Calculated properties

When LiCl3 in R-3m is calculated with DD-r2SCANH, the calculated band gap is 4.25 eV.

We ran DFT-PBEsol on Mg3Ca in Fm-3m (with the lattice vectors of Mg3La) and found that its calculated band gap is 0.00 eV.

We ran PBEsol+DMFT on HfZr2Co6Sn3 in Immm and found that its calculated band gap is 0.00 eV.

When Sr2Ni2Si5Ge in Amm2 is calculated with HSE12s, the calculated band gap is 0.00 eV.

When Pb5S2Se3 in Immm is calculated with DFT (LDA), the calculated band gap is 0.24 eV.

We ran DFT-r2SCAN on ZnHOF in R3m (starting from the R3m structure) and found that its calculated band gap is 3.64 eV. In the lab, ZnHOF (Pna21) shows an optical gap of 3.25 eV (298 K, indirect transition assumed in Tauc analysis, UV-Vis Tauc plot).

When TeSe2 in C2 is calculated with HSE06+D3(BJ), the calculated band gap is 1.02 eV.

When Mg2PbSiSb4 in I-4 (biaxially strained by +0.8% in the (001) plane) is calculated with DFT-PBEsol, the calculated band gap is 0.16 eV.

We ran DFT-PBEsol on MgVCl6 in R-3 and found that its calculated band gap is 0.00 eV.

We ran DFT-PBEsol on TiCoGe in P-62m (biaxially strained by +3.6% in the (0001) plane) and found that its calculated band gap is 0.00 eV.

We ran DFT-HSE06 on PbCdSnSe3 in P3m1 (with the lattice vectors of PbCdSnS3) (remark: doubtful) and found that its calculated band gap is 0.33 eV.

We ran DFT-HSE06 on zincite (zinc monoxide) (applied [0001]–[11-20] shear of +3%) and found that its calculated band gap is 2.48 eV. In the lab, unstrained ZnO (adamantine, P63mc) shows a band gap of 3.3 eV (300 K).

We ran DFT-HSE06 on Ta8Al in I4/mmm (biaxially strained by -0.5% in the (001) plane) and found that its calculated band gap is 0.00 eV.

We ran DFT-HSE06 on Sr2CdMoO6 in I4/m and found that its calculated band gap is 3.82 eV.

We ran HSE12+SOC on alpha-Bi2SeO5 (+0.8% [001] uniaxial strain) and found that its calculated band gap is 4.04 eV.

When PtTe3 in P4/mmm is calculated with DFT-HSE06, the calculated band gap is 0.00 eV.

When ordered Hf1.5Ti0.5Rh in P4mm (biaxially strained by -0.75% in the (001) plane) is calculated with DFT-r2SCAN, the calculated band gap is 0.00 eV.

We ran HSE12 on WFe3Si2 in P4/mmm (-0.75% uniaxial strain along [100]) and found that its calculated band gap is 0.00 eV.

We ran DFT-r2SCAN on ordered Ga0.4Al0.2In0.4As in R3m (with the lattice vectors of Ga2AlIn2Sb5) and found that its calculated band gap is 0.00 eV.

When Ba2LaNbO6 in I4/m (+0.8% uniaxial strain along [100]) is calculated with DFT-r2SCAN, the calculated band gap is 3.57 eV.

We ran DFT-HSE06 on CrTaF6 in Fm-3m (remark: doubtful) and found that its calculated band gap is 0.45 eV.

We ran DFT-HSE06 on Sn3S2Te4 in P3m1 (on the lattice of Zr3S2Te4) and found that its calculated band gap is 0.00 eV.

We ran mBJ on Ag2InBS4 in I-4 (with the lattice vectors of Ag2GaBS4) and found that its calculated band gap is 2.32 eV.

We ran DFT-HSE06 on Cd2ScBiO6 in R3 and found that its calculated band gap is 2.75 eV.

We ran r2SCAN+D3(BJ) on ordered W0.5Mo0.5S1.5Se0.5 in P3m1 (+1.2% [0001] uniaxial strain) and found that its calculated band gap is 0.77 eV.

When Sc5RuAl4 in P4/mmm is calculated with HSEsol, the calculated band gap is 0.00 eV.

When mercuric cyanamide in P2_1/c (under biaxial strain of +3% in the (010) plane, other dimensions fixed) is calculated with OFR2, the calculated band gap is 1.88 eV.

We ran vdW-DF-C09 on KTaO3 in Pm-3m (+2.4% uniaxial strain along [001]) and found that its calculated band gap is 1.96 eV. As measured, KTaO3 (Pm-3m) has a band gap of 3.6 eV (n-type).

When AuNi2Zn in I-4m2 is calculated with HSEsol, the calculated band gap is 0.00 eV.

When ordered Mg0.75Cd0.25Te in P-43m (-1% [111] uniaxial strain) is calculated with DFT-HSE06, the calculated band gap is 2.66 eV. When Mg0.75Cd0.25Te (alloy, F-43m) is measured, the band gap is 2.8 eV (film).

We ran evGW@r2SCAN on Ruddlesden-Popper Ba2ZrO4 (under biaxial strain of -4.5% in the (001) plane, other dimensions fixed) and found that its calculated band gap is 5.05 eV.

When B2PSb in R3m (+2% uniaxial strain along [11-20], other dimensions held) is calculated with LAK, the calculated band gap is 0.57 eV.